Cd5ZnTe6 (space group I222) was studied in DFT-PBEsol, where its lattice parameter a equals 4.535 angstrom, its b-axis lattice constant equals 7.683 angstrom and its unit cell dimension c equals 20.28 angstrom.

As substituting for Si in Mn2IrSi (space group F-43m) (1 in 8) was studied in DFT-PBEsol, where its lattice parameter a equals 5.777 angstrom, its mean distance between the dopant and its 8 nearest neighbours equals 2.516 angstrom and its ΔV_atom/V_atom equals 0.769 %.

Au substituting for Nb in Ba3SrNb2O9 (space group P-3m1) (1 in 4) was studied in DFT-HSE06, where its lattice parameter a equals 5.927 angstrom, its unit cell dimension c equals 7.588 angstrom, its mean distance between the dopant and its 3 nearest neighbours equals 1.942 angstrom and its ΔV_atom/V_atom equals -1.575 %.

Y substituting for Sr in BaSrMnO₄ (space group #107) (substituted fraction x = 1/4) was studied in DFT-r2SCAN, where its lattice parameter a equals 3.867 angstrom, its unit cell dimension c equals 12.92 angstrom, its mean distance between the dopant and its 9 nearest neighbours equals 2.528 angstrom and its ΔV_atom/V_atom equals 0.591 %.

RuAl₆ (space group #63) was studied in DFT-r2SCAN, where its lattice parameter a equals 7.451 angstrom, its b-axis lattice constant equals 6.504 angstrom and its unit cell dimension c equals 8.949 angstrom. In the lab, RuAl6 (Cmcm) shows a = 7.485, b = 6.557, c = 8.971 Å (295 K, powder X-ray diffraction, on the paper's own axes).

Y₃GaSe₂ (space group #71) was studied in DFT-r2SCAN, where its lattice parameter a equals 4.014 angstrom, its b-axis lattice constant equals 5.820 angstrom, its unit cell dimension c equals 12.66 angstrom, its theoretical density equals 5.550 g cm⁻³, its mean nearest-neighbour distance equals 2.897 angstrom and its shortest interatomic distance equals 2.883 angstrom.

Within DFT-r2SCAN, Zn substituting for Tl in Tl₂PdCl₃Br (space group #38) (substituted fraction x = 1/8) is found to have a lattice parameter a of 4.131 angstrom, a b-axis lattice constant of 10.48 angstrom, a unit cell dimension c of 9.997 angstrom, a mean distance between the dopant and its 8 nearest neighbours of 3.294 angstrom and a ΔV_atom/V_atom of -2.924 %.

Within r2SCAN+D3(BJ), Te substituting for S in 2H-tantalum disulfide (substituted fraction x = 1/16) is found to have a lattice parameter a of 3.346 angstrom, a unit cell dimension c of 12.27 angstrom, a mean distance between the dopant and its 3 nearest neighbours of 2.796 angstrom and a ΔV_atom/V_atom of 3.090 %.

Within DFT-r2SCAN, Cu substituting for Pt in C15 YbPt₂ (substituted fraction x = 1/16) is found to have a lattice parameter a of 7.597 angstrom, a mean distance between the dopant and its 6 nearest neighbours of 2.609 angstrom and a ΔV_atom/V_atom of -0.833 %.

Re substituting for Mn in manganese aluminum boride (space group #127) (substituted fraction x = 1/12) was studied in DFT-PBEsol, where its lattice parameter a equals 5.580 angstrom, its unit cell dimension c equals 2.826 angstrom, its mean distance between the dopant and its 6 nearest neighbours equals 2.231 angstrom and its ΔV_atom/V_atom equals 2.043 %.

Within DFT-r2SCAN, Ni5GeAs2 (space group Immm) is found to have a lattice parameter a of 3.601 angstrom, a b-axis lattice constant of 4.994 angstrom, a unit cell dimension c of 11.22 angstrom, a theoretical density of 8.488 g cm⁻³, a mean nearest-neighbour distance of 2.351 angstrom and a shortest interatomic distance of 2.327 angstrom.

TaNb₂Mo₃ (space group #123) was studied in DFT-r2SCAN, where its lattice parameter a equals 3.219 angstrom and its unit cell dimension c equals 9.653 angstrom.

Within DFT-r2SCAN, YPd₄Al₃ (space group #166) is found to have a lattice parameter a of 4.281 angstrom and a unit cell dimension c of 25.23 angstrom.

Bi substituting for Te (site 1 of 2) in Zn₃SSeTe (space group #6) (substituted fraction x = 1/4) was studied in DFT-r2SCAN, where its lattice parameter a equals 7.094 angstrom, its b-axis lattice constant equals 3.991 angstrom, its unit cell dimension c equals 9.984 angstrom, its mean distance between the dopant and its 4 nearest neighbours equals 2.638 angstrom and its ΔV_atom/V_atom equals 0.431 %.

Within DFT-r2SCAN, S substituting for P (next to 4 Ga) in In₂Ga₄P₅As (space group #146) (substituted fraction x = 1/10) is found to have a lattice parameter a of 6.918 angstrom, a unit cell dimension c of 19.66 angstrom, a mean distance between the dopant and its 4 nearest neighbours of 2.518 angstrom and a ΔV_atom/V_atom of 1.071 %.

LaAu₄ (space group #139) was studied in DFT-PBEsol, where its lattice parameter a equals 6.584 angstrom, its unit cell dimension c equals 4.833 angstrom, its theoretical density equals 14.69 g cm⁻³, its mean nearest-neighbour distance equals 2.743 angstrom and its avg. distance from Au to its 9 NNs equals 2.964 angstrom.

In substituting for Hg (site 2 of 2) in ordered Cd₀.₂Hg₀.₈Te (space group #119) (with 25% indium) was studied in DFT-PBEsol, where its lattice parameter a equals 4.689 angstrom, its mean distance between the dopant and its 4 nearest neighbours equals 2.874 angstrom and its ΔV_atom/V_atom equals 3.223 %.

Within DFT-r2SCAN, ZrTi₂Mn (space group #123) is found to have a lattice parameter a of 3.026 angstrom, a unit cell dimension c of 7.259 angstrom, a theoretical density of 6.044 g cm⁻³, a mean nearest-neighbour distance of 2.672 angstrom and a shortest interatomic distance of 2.554 angstrom.

In substituting for Sc (12-fold site) in Sc3AsTe (space group P21/m) (1 in 18) was studied in DFT-r2SCAN, where its lattice parameter a equals 6.562 angstrom, its b-axis lattice constant equals 3.953 angstrom, its unit cell dimension c equals 8.881 angstrom, its mean distance between the dopant and its 12 nearest neighbours equals 3.301 angstrom and its ΔV_atom/V_atom equals 0.827 %.

Sb substituting for S (site 5 of 8) in Sn₂WMoS₈ (space group #156) (substituted fraction x = 1/32) was studied in r2SCAN+D3(BJ), where its lattice parameter a equals 3.386 angstrom, its mean distance between the dopant and its 3 nearest neighbours equals 2.766 angstrom and its ΔV_atom/V_atom equals 0.490 %.

As substituting for N in Ti₄N (space group #65) (substituted fraction x = 1/6) was studied in DFT-r2SCAN, where its lattice parameter a equals 7.119 angstrom, its b-axis lattice constant equals 6.890 angstrom, its unit cell dimension c equals 3.099 angstrom, its mean distance between the dopant and its 6 nearest neighbours equals 2.367 angstrom and its ΔV_atom/V_atom equals 4.262 %.

Within DFT-r2SCAN, As substituting for O (5-fold site) in Ba₂LaNbO₆ (space group #12) (substituted fraction x = 1/24) is found to have a lattice parameter a of 10.49 angstrom, a b-axis lattice constant of 6.044 angstrom, a unit cell dimension c of 6.261 angstrom, an average distance from the impurity site to its closest neighbour of 2.630 angstrom and a ΔV_atom/V_atom of 3.879 %.

Within DFT-PBEsol, MnFe₇ (space group #65) is found to have a lattice parameter a of 2.778 angstrom, a b-axis lattice constant of 3.930 angstrom, a unit cell dimension c of 15.82 angstrom, a theoretical density of 8.571 g cm⁻³, a mean nearest-neighbour distance of 2.407 angstrom and a shortest interatomic distance of 2.407 angstrom.

Within DFT-r2SCAN, Au substituting for Cu (4-fold site) in Ca₂Cu₃NiAs₄ (space group #115) (substituted fraction x = 1/12) is found to have a lattice parameter a of 4.197 angstrom, a unit cell dimension c of 9.935 angstrom, a mean distance between the dopant and its 4 nearest neighbours of 2.575 angstrom and a ΔV_atom/V_atom of 1.256 %.